DFT results

Calculations on CoV3 in Pm-3n, cubic (biaxial ε∥ = +2%, (110) plane) with DFT-HSE06 yield a density of electronic states g(E) within roughly 0.2 eV on either side of the Fermi level of 0.353 states/eV per atom, a strain energy of 12.28 meV per atom and a mean in-plane stress (negative in compression) of 7.959 GPa.
Calculations on AlGaNAs in P3m1, trigonal with OFR2 yield a density of electronic states g(E) within roughly 0.2 eV on either side of the Fermi level of 0.126 states/eV per atom.
With DFT-r2SCAN, we obtain for V4WC5 in P3m1, trigonal a density of electronic states g(E) within roughly 0.2 eV on either side of the Fermi level of 0.560 states/eV per atom.
With SCAN+rVV10, we obtain for FeCrNb4B4 in P4/m, tetragonal a density of electronic states g(E) within roughly 0.2 eV on either side of the Fermi level of 0.304 states/eV per atom, a spin polarization P close to the Fermi level of 13.69 % and a maximum spin magnetic moment on a single atom of 2.035 μB.
Calculations on gamma′-AlNi3 in Pm-3m, cubic (biaxial ε∥ = -2%, (001) plane) with OFR2 yield a density of electronic states g(E) within roughly 0.2 eV on either side of the Fermi level of 0.728 states/eV per atom, a Fermi-surface average of vF of 2.696 10⁵ m/s, a spin polarization P close to the Fermi level of -52.14 % and a maximum spin magnetic moment on a single atom of 0.281 μB. Measurements on unstrained AlNi3 (cubic Cu3Au type (L1_2), Pm-3m) find an ordered moment of 0.075 μB (for Ni, magnetisation).
Calculations on CuPdAsO in P4/nmm, tetragonal (biaxial ε∥ = +1.5%, (001) plane) with WC yield a density of electronic states g(E) within roughly 0.2 eV on either side of the Fermi level of 0.538 states/eV per atom.
With DFT-HSE06, we obtain for ordered Ba0.5Ca0.5Mn2Sb2 in Pm, monoclinic (at the lattice parameters of BaCaMn4Bi4) a density of electronic states g(E) within roughly 0.2 eV on either side of the Fermi level of 0.253 states/eV per atom, a spin polarization P close to the Fermi level of 54.45 % and a maximum spin magnetic moment on a single atom of 4.319 μB.
Calculations on B2 AlRu (biaxial ε∥ = +0.8%, (110) plane) with PBEsol+SOC yield a density of electronic states g(E) within roughly 0.2 eV on either side of the Fermi level of 0.784 states/eV per atom and a Fermi-surface average of vF of 5.523 10⁵ m/s.
With mBEEF, we obtain for AlIrTcTa in P4_2/mmc, tetragonal a density of electronic states g(E) within roughly 0.2 eV on either side of the Fermi level of 0.115 states/eV per atom.
Calculations on Zn4AuBa5 in P4/mmm, tetragonal (uniaxially strained by +1.5% along [100]) with AM05 yield a density of electronic states g(E) within roughly 0.2 eV on either side of the Fermi level of 0.808 states/eV per atom.
Calculations on BiAg3Se4 in I-42m, tetragonal (biaxial ε∥ = +1.2%, (001) plane) with DFT-HSE06 yield a density of electronic states g(E) within roughly 0.2 eV on either side of the Fermi level of 0.210 states/eV per atom.
With LAK, we obtain for Ag4Pd5 in I4/mmm, tetragonal a density of electronic states g(E) within roughly 0.2 eV on either side of the Fermi level of 0.455 states/eV per atom.
Calculations on TiYH6 in Fm-3m, cubic with DFT-r2SCAN yield a density of electronic states g(E) within roughly 0.2 eV on either side of the Fermi level of 0.614 states/eV per atom, a spin polarization P close to the Fermi level of 98.65 % and a maximum spin magnetic moment on a single atom of 0.700 μB.
With DFT-HSE06, we obtain for Mo5WN3 in P3m1, trigonal a density of electronic states g(E) within roughly 0.2 eV on either side of the Fermi level of 0.385 states/eV per atom.
Calculations on PbGe3 in P-4m2, tetragonal (biaxial ε∥ = +1%, (110) plane) with MS2 yield a density of electronic states g(E) within roughly 0.2 eV on either side of the Fermi level of 0.090 states/eV per atom, a strain energy of 1.424 meV per atom and a mean in-plane stress (negative in compression) of 0.838 GPa.
With DFT (LDA), we obtain for CdSn2Se3 in Immm a density of electronic states g(E) within roughly 0.2 eV on either side of the Fermi level of 0.099 states/eV per atom.